Simulation summary

crystal	space group	system	experimental value	functional	remark	result
nickel carbide Ni3C	R-3c	-	-	SG4	-	density of states within about 0.2 eV of the Fermi energy 0.655 states/eV per atom
AlScIn2N4	C2/m	-	-	PET-OMat-S+D3(BJ) (machine-learned potential)	without LO-TO splitting	top zone-centre optical mode 615 1/cm
Hf2TiMnAl3	P6mm	-	-	r2SCAN meta-GGA	doubtful	lowest zone-center optical phonon frequency (negative if imaginary) 115.8 1/cm
silver thallium aluminum fluoride AgTl2AlF6	Fm-3m	-	-	DD-RSH-CAM+SOC	-	calculated band gap 6.78 eV
intermetallic Pd3Pt3Cu2	Immm	-	-	r2SCAN meta-GGA	-	average distance from Pd to its 12 nearest neighbors 2.739 Å
LaMn2GeSi	I4mm	-	-	HSE06 hybrid DFT	doubtful	cell volume per atom 20.1 Å³/atom
Hf4Mn	I4/m	-	-	r2SCAN+rVV10	-	cell volume per atom 19.4 Å³/atom
θ-Al2O3	C2/m	at 1.5 GPa	Al2O3 (θ, C2/m) at ambient pressure: band gap = 7.4 eV	HSE06 hybrid DFT	-	calculated band gap 6.65 eV
CuCeOTe	P4/nmm	-	-	HSE06 hybrid DFT	-	cell volume per atom 20.2 Å³/atom
2H-AlCuO2	P6_3/mmc	under biaxial strain of +2% in the (11-20) plane, other dimensions fixed	-	DD-RSH-CAM	-	calculated minimum vertical band gap 5.114 eV
intermetallic Y3PdAg2	P4/mmm	-	-	DFT (PBEsol)	-	elastic stiffness coefficient c33 116.1 GPa; elastic stiffness coefficient c44 34.98 GPa; Drude ħω_p (rms average over x, y and z) 5.066 eV; free-carrier plasma energy in the ab plane 5.189 eV; c-axis Drude plasma frequency 4.809 eV; ⟨ρλ⟩ (orientational average) 11.15 10⁻¹⁶ Ω m²
magnesium tungsten oxide MgWO4	P2_1/c	-	MgWO4 (P2/c): volume = 10.98 Å³/atom (diffraction)	GAM	-	cell volume per atom 27.1 Å³/atom